First-principles data

compound & symmetry & system & method & result & experiment \\
\hline
Al3Nb4 & P6/mmm, hexagonal & - & DFT-PBEsol & ρab (phonon-limited, 300 K) 79.62 μΩ·cm; phonon-induced electrical resistivity in the c direction at 300 K 38.08 μΩ·cm; λe-ph 0.881; electronic mean free path ℓ at 300 K 2.110 nm & - \\
GeLaPt & I41md, tetragonal & - & DFT-r2SCAN & ρab (phonon-limited, 300 K) 121.5 μΩ·cm; phonon-induced electrical resistivity in the c direction at 300 K 129.1 μΩ·cm; λe-ph 1.112; electronic mean free path ℓ at 300 K 2.172 nm & electron–phonon coupling constant = 0.67 (tetragonal LaPtSi-type, ordered ternary variant of alpha-ThSi2, by McMillan's formula, specific heat and Tc) \\
CHfRuW & P-6m2, hexagonal & lattice fixed to that of TiWRuC & DFT-PBEsol & ρab (phonon-limited, 300 K) 15.55 μΩ·cm; phonon-induced electrical resistivity in the c direction at 300 K 62.75 μΩ·cm; λe-ph 0.395; electronic mean free path ℓ at 300 K 5.974 nm & - \\
T′-CuLa2O4 & - & (001) plane strained biaxially by -2% & DFT-r2SCAN & ρab (phonon-limited, 300 K) 12.94 μΩ·cm; λe-ph 0.143; electronic mean free path ℓ at 300 K 21.32 nm & - \\